crystal	symmetry	functional	calculated smallest direct gap [eV]	observed
ScCuO2	P3m1	hybrid DFT (HSE06)	3.226	ScCuO2 (3-layer polytype, R-3m): optical gap = 3.88 eV (powder, UV-vis absorption spectra)